| formula | space group | system | experiment | theory | remark | result |
|---|---|---|---|---|---|---|
| CuInSnTe4 | I-4, tetragonal | - | - | PBEsol | - | frequency of the lowest Γ-point optical mode (negative values denote imaginary frequencies) 47.24 cm^-1 |
| Sn3Ge4C | P3m1, trigonal | +1% uniaxial strain along [0001] | - | PET-OMAD-S (machine-learned potential) | - | mean atomic volume 23.8 Å³ per atom |
| TaPtAl | I4mm, tetragonal | - | - | PBEsol | without LO-TO splitting | highest phonon wavenumber at q = 0 (without LO–TO splitting) 353 cm^-1 |
| TiTa3Nb4 | P4/mmm, tetragonal | - | - | HISS | - | mean density of states in a window of roughly ±0.2 eV centred on EF 1.234 states/eV per atom |
| In2Al2NP3 | Pmm2, orthorhombic | +3% uniaxial strain along [010], other dimensions held | - | MVS | - | theoretical Eg 0.69 eV |
| Heusler ZrPd2Al | - | +2% biaxial strain in the (001) plane | - | r2SCAN | - | theoretical density 8.211 g/cc; nearest-neighbor distance averaged over all atoms 2.793 Å; min. Pd–1NN distance 2.793 Å; largest Pd–ligand distance in the first coordination shell 2.793 Å; out-of-plane strain ε⊥ for the (001) orientation -2.856 % |
| YSc2InN4 | Cmmm | -0.5% biaxial strain in the (001) plane | - | HSE06 | - | theoretical Eg 1.80 eV |
| InGa4Sb2As3 | R3m, rhombohedral | - | - | PBEsol | - | frequency of the lowest Γ-point optical mode (negative values denote imaginary frequencies) 28.30 cm^-1; mean κ_lat (T = 300 K) 8.178 W/m-K; lattice thermal conductivity perpendicular to the c axis at 300 K 9.836 W/m-K; mean κ_lat of the monoisotopic crystal at T = 300 K 8.266 W/m-K |
| RbNa2F3 | Immm, orthorhombic | - | - | r2SCAN-L | doubtful: it includes the strain energy of another functional's geometry | formation enthalpy -2.80 eV/atom |
| TaAsO5 | P4/nmm, tetragonal | - | - | HSE12 | - | theoretical Eg 5.94 eV |
| TaW2N3 | R32 | - | - | r2SCAN+SOC | - | mean density of states in a window of roughly ±0.2 eV centred on EF 0.453 states/eV per atom |
| Pd3In | Pm-3m, cubic | +1.5% biaxial strain in the (111) plane | - | HSE06 | without LO-TO splitting | highest phonon wavenumber at q = 0 (without LO–TO splitting) 189 cm^-1 |
| AgInSnTe4 | I-4 | - | - | PET-OMat-S (machine-learned potential) | - | arithmetic mean of the Voigt and Reuss shear moduli 12.14 GPa; polycrystalline Young's modulus (Hill) 30.47 GPa; elastic stiffness constant C11 28.74 GPa; elastic stiffness constant C12 14.47 GPa; elastic stiffness constant C13 16.44 GPa; elastic stiffness constant C33 36.19 GPa |
| Ba3BPO3 | P63/mmc, hexagonal | - | a = 5.502, c = 13.506 Å (diffraction) | r2SCAN | - | theoretical density 4.646 g/cc; nearest-neighbor distance averaged over all atoms 2.148 Å; lattice parameter along the a axis 5.515 Å; lattice constant c 13.62 Å; average distance from Ba to its 3 nearest neighbors 2.743 Å |
| potassium lutetium sulfide (KLuS2) | R-3m, rhombohedral | - | volume = 24.61 Å³/atom (301 K, diffraction) | SOGGA | - | mean atomic volume 23.8 Å³ per atom |
| NiAs-type scandium monotelluride | P63/mmc, hexagonal | - | - | WC | doubtful: it includes the strain energy of another functional's geometry | formation enthalpy -1.23 eV/atom |
| SnAlSe | P4/nmm, tetragonal | - | - | optPBE-vdW | doubtful: the cell is unstable against strain in DFT | elastic stiffness constant C11 64.67 GPa; elastic stiffness constant C12 61.07 GPa; elastic stiffness constant C13 13.03 GPa; elastic stiffness constant C33 64.29 GPa; elastic stiffness constant C44 -1.76 GPa |
| L12 FePt3 | Pm-3m | +3% uniaxial strain along [110], other dimensions held | - | MACE-MPA-0 (machine-learned potential) | not the ground state | frequency of the lowest Γ-point optical mode (negative values denote imaginary frequencies) 101.5 cm^-1 |
| TlRbBi2S4 | C2, monoclinic | on the lattice of CsRbBi2S4 | - | r2SCAN+rVV10 | - | theoretical Eg 1.75 eV |
| CaZnGe | P4/nmm, tetragonal | on the lattice of CaZnSn | - | PBEsol | - | ρph(300 K) in the ab plane 51.50 μΩ-cm; phonon-limited resistivity along the c axis at 300 K 357.2 μΩ-cm; dimensionless electron–phonon coupling λel-ph 0.268; electronic mean free path ℓ at 300 K 10.37 nm |
| Mn4S3Se | Cm, monoclinic | on the lattice of Cd4S3Se | - | r2SCAN | without LO-TO splitting | highest phonon wavenumber at q = 0 (without LO–TO splitting) 244 cm^-1 |
| B2 RhGa | Pm-3m, cubic | - | - | MACE-MPA-0 (machine-learned potential) | without LO-TO splitting | highest phonon wavenumber at q = 0 (without LO–TO splitting) 159 cm^-1 |
| Zr2Co2Ag | Immm, orthorhombic | +0.75% biaxial strain in the (001) plane | - | PET-OMat-S (machine-learned potential) | - | energy relative to the unstrained structure 1.115 meV per atom; avg. in-plane stress (+ = tension) 1.421 GPa |
| Ni3InSnSe2 | R-3m, rhombohedral | - | - | LDA | - | formation enthalpy -0.37 eV/atom |